Simulation summary

[MACE-MPA-0 (machine-learned potential)] TiN (titanium nitride) (space group Fm-3m, cubic), cell parameters taken from ScN (remark: without LO-TO splitting): highest zone-center phonon frequency = 260 cm-1
[DFT-r2SCAN] marcasite-type FeSe2 (space group Pnnm), +2% biaxial strain in the (010) plane (remark: without LO-TO splitting): highest zone-center phonon frequency = 308 cm-1
[DFT-PBEsol] LaScSi (space group I4/mmm, tetragonal), cell parameters taken from LaScGe (remark: without LO-TO splitting): highest zone-center phonon frequency = 256 cm-1
[revPBE+D3(BJ)] 2H-aluminum phosphide, (0001)-plane biaxial strain: +2% (remark: without LO-TO splitting): highest zone-center phonon frequency = 433 cm-1
[DFT-PBEsol] CuAlTi2O6 (space group R3) (remark: without LO-TO splitting): highest zone-center phonon frequency = 708 cm-1
[DFT-PBEsol] ordered Sn0.5Si0.5O2 (space group Cmmm, orthorhombic), (001)-plane biaxial strain: +1% (remark: without LO-TO splitting): highest zone-center phonon frequency = 806 cm-1
[PET-MAD-S 1.6 (machine-learned potential)] Ga8P3As2Sb3 (space group P3m1, trigonal) (remark: without LO-TO splitting): highest zone-center phonon frequency = 361 cm-1
[SevenNet-l3i5 (machine-learned potential)] La2CoO4 (space group I4/mmm, tetragonal) (remark: without LO-TO splitting): highest zone-center phonon frequency = 577 cm-1
[SevenNet-l3i5 (machine-learned potential)] elpasolite Cs2NaBiF6 (space group Fm-3m, cubic) (remark: without LO-TO splitting): highest zone-center phonon frequency = 431 cm-1
[DFT-PBE] PbZnSSe (space group R3m), on the lattice of PbCdSSe (remark: without LO-TO splitting): highest zone-center phonon frequency = 257 cm-1
[DFT-PBE] AlB2-type scandium diboride, ε_[1-100] = -0.5%, uniaxial (remark: without LO-TO splitting): highest zone-center phonon frequency = 785 cm-1
[MACE-MPA-0 (machine-learned potential)] cubic perovskite CsHgCl3 (remark: without LO-TO splitting): highest zone-center phonon frequency = 187 cm-1
[DFT-PBE] NaNCO (space group R3m, rhombohedral), ε_[0001] = +2.4%, uniaxial (remark: without LO-TO splitting): highest zone-center phonon frequency = 2242 cm-1
[MACE-MPA-0 (machine-learned potential)] MgCuO2 (space group P-6m2, hexagonal) (remark: without LO-TO splitting): highest zone-center phonon frequency = 496 cm-1
[DFT-r2SCAN] Li2PdO2 (space group Immm), on the lattice of Li2CuO2 (remark: without LO-TO splitting): highest zone-center phonon frequency = 701 cm-1
[PET-OMat-S+D3(BJ) (machine-learned potential)] beta-gallium selenide (remark: without LO-TO splitting): highest zone-center phonon frequency = 300 cm-1; vs experiment: highest zone-centre phonon 306.4 cm⁻¹ (hexagonal layered (beta), single crystal, Raman scattering)